Benchmark for Ba2Si5N8 (Pmn21)

Band gap: calculated: evGW0 4.85 eV; r²SCAN+rVV10 3.27 eV; r²SCAN 3.34 eV; GW (G0W0@r²SCAN) 4.69 eV; an optimally tuned hybrid with spin-orbit coupling 4.67 eV; DD-r²SCANH with spin-orbit coupling 4.86 eV; HSE 4.13 eV; DD-RSH-CAM with spin-orbit coupling 4.90 eV | experiment: 3.98 eV (optical gap, approximate); 4.43 eV (orthorhombic, powder, diffuse reflection spectroscopy); 4.0 eV (optical gap, reflection spectrum)